{"compound": "Na2Sc2Ti3SnO12", "space_group": "R3", "method": "DFT-HSE06", "calculated E_gap [eV]": 4.55}
{"compound": "cubic TbCu4In", "space_group": "No. 216", "system": "Zn replacing Cu, 1 in every 16 substituted", "method": "DFT-r2SCAN", "electronic density of states near the Fermi level (within about 0.4 eV) [states/eV per atom]": 0.812, "spin polarisation near the Fermi level [%]": -65.41, "M_tot per cell [μB]": 24.4, "largest on-site spin moment [μB]": 5.863}
{"compound": "monoclinic Sc8Ir2Cu3AuIn2", "space_group": "No. 6", "method": "DFT-r2SCAN", "cell volume per atom [Å^3/atom]": 18.5}
{"compound": "orthorhombic BiInS3", "space_group": "No. 62", "system": "(001) surface plane, 13.0 Å thin film", "method": "GW (G0W0 from r²SCAN)", "calculated smallest direct gap [eV]": 3.033, "experimental value": "BiInS3 (Pnma): band gap 1.3 eV (film, 500 nm, optical absorption)"}